compound  space group  expt.  functional  volume [Å³ per atom]
RbLi3F4  P-62c  -  r2SCAN0  14
antifluorite dilithium sulfide  -  volume 15.62 Å³/atom (diffraction)  r2SCANh  15
Na2S  P-62m  Na2S (Fm-3m): volume 23.39 Å³/atom (diffraction)  r²SCAN  21
K2CoCl4 (dipotassium tetrachlorocobaltate)  P2_1/m  K2CoCl4 (P21/c): volume 28.35 Å³/atom (diffraction)  r2SCAN+U  29
Fe3O2F5  C222_1  -  r2SCAN+U  11
LiIO3 (lithium iodate)  R-3  LiIO3 (P42/n): volume 14.49 Å³/atom (diffraction)  r2SCAN+rVV10  14
Na2PdSe2  Cmc2_1  -  r²SCAN  22
Rb3LaF6  P2_1/c  -  r²SCAN  22
Li3PS4 (lithium tetrathiophosphate)  I-42m  -  r2SCAN+rVV10  19
Mg2BN2F  Imm2  -  r²SCAN  13
HfZrO4 (hafnium zirconate)  Pm  -  r²SCAN  11
Li5Cr2H12  C2/m  -  r²SCAN  8